crystal & symmetry & functional & computed least direct gap [eV] & experimental value \\
\hline
lead vanadium oxide (PbV$_2$O$_6$) & R3m & HSE06 & 3.17 & PbV2O6 (Pnma): band gap = 2.6 eV \\
calcium hafnium oxide (CaHfO$_3$) & Cmcm & PBE & 3.29 & - \\